Calculations on hafnium titanate (HfTiO4) [Pmn21] with MACE-MPA-0 (machine-learned potential) yield a formation energy of -3.46 eV per atom. Measurements on HfTiO4 (orthorhombic alpha-PbO2 type, disordered, Pbcn) find a formation enthalpy of -2034 kJ/mol (powder, 298 K, oxide-melt solution calorimetry with tabulated oxide enthalpies).
Calculations on Ta2RuCu [Cmmm] with GGA-PBEsol yield a formation energy of -0.08 eV per atom.
With HSE, we obtain for MgYAlSi2 [P3m1] a formation energy of -0.44 eV per atom.
Calculations on Na2PdPtP2S8 [Fmmm] with GGA-PBEsol yield a formation energy of -0.59 eV per atom.
With r2SCAN+rVV10, we obtain for ZrTa2Pd3Zn6 [Imm2] a formation energy of -0.26 eV per atom.
With r²SCAN, we obtain for Zr2ZnIn [I4/mmm] a formation energy of -0.35 eV per atom.
With PET-OMAD-S (machine-learned potential), we obtain for TaMoSi [Fmmm] a formation energy of -0.48 eV per atom.
With r2SCAN+D3(BJ)-ATM, we obtain for Sr4SbBr5 [C2/m] a formation energy of -2.28 eV per atom.
Calculations on CaPtGe [P63/mmc] with vdW-DF-cx (remark: doubtful: it includes the strain energy of another functional's geometry) yield a formation energy of -0.85 eV per atom.
Calculations on BaCoCuP2 [I-4m2] with r2SCAN+rVV10 yield a formation energy of -0.69 eV per atom.
Calculations on Pb2HgZnS4 [P3m1] with r²SCAN yield a formation energy of -0.50 eV per atom.
With PET-OMat-S (machine-learned potential), we obtain for HfTa2W3 [P-3m1] a formation energy of 0.04 eV per atom.
With vdW-DF2, we obtain for SrIr2O6 [P-31m] (remark: doubtful: it includes the strain energy of another functional's geometry) a formation energy of -1.57 eV per atom.
With r²SCAN, we obtain for K2GeH6 [Fm-3m] a formation energy of -0.08 eV per atom.
With GGA-PBEsol, we obtain for In2Al3As4Sb [R3m] a formation energy of -0.26 eV per atom.
Calculations on SrAu2O4 [I41/a] with PBEsol+D3 (remark: doubtful: it includes the strain energy of another functional's geometry) yield a formation energy of -1.30 eV per atom.
Calculations on Na2LiInCl6 [R3] with GGA-PBEsol yield a formation energy of -1.60 eV per atom.
With WC, we obtain for RbLiHgF6 [P312] a formation energy of -1.85 eV per atom.
Calculations on W3Mo [Ama2] with TPSS (remark: doubtful: it includes the strain energy of another functional's geometry) yield a formation energy of 0.10 eV per atom.
Calculations on B5N2Sb2As [Cm] with GGA-PBEsol yield a formation energy of 0.32 eV per atom.
With BLYP, we obtain for Sr2FeO2F2 [I4/mmm] (remark: doubtful: it includes the strain energy of another functional's geometry) a formation energy of -2.91 eV per atom.
Calculations on In6NP5 [Pmm2] with DFT-LDA (remark: doubtful: it includes the strain energy of another functional's geometry) yield a formation energy of -0.15 eV per atom.
With GGA-PBEsol, we obtain for Sc2ZrAlC [P4/mmm] a formation energy of -0.63 eV per atom.
With DFT-LDA, we obtain for Sc2PSe [P4/mmm] a formation energy of -1.72 eV per atom.
With GGA-PBEsol, we obtain for InGa3N4 [R3m] a formation energy of -0.38 eV per atom.
Calculations on Y4C3 [I-43d] with GGA-PBEsol yield a formation energy of -0.30 eV per atom.
Calculations on In3GaS6 [R3] with DFT-LDA (remark: doubtful: it includes the strain energy of another functional's geometry) yield a formation energy of -0.65 eV per atom.
With r²SCAN, we obtain for Rb2TiBr4I2 [C2/m] a formation energy of -1.69 eV per atom.
With HSE, we obtain for A15 V3Ge [Pm-3n] a formation energy of -0.45 eV per atom. As measured, it has a formation enthalpy of -141.2 kJ/mol (cubic, 298 K).
Calculations on FeTaTeSe2 [Pm] with r²SCAN (remark: not the ground state; doubtful: it includes the strain energy of another functional's geometry) yield a formation energy of -0.55 eV per atom.
Calculations on In5Ga2P3Bi4 [R3m] with PET-MAD-S 1.6 (machine-learned potential) yield a formation energy of -0.06 eV per atom.
With SevenNet-0 (machine-learned potential), we obtain for Sc2RuPd [P4/mmm] a formation energy of -0.83 eV per atom.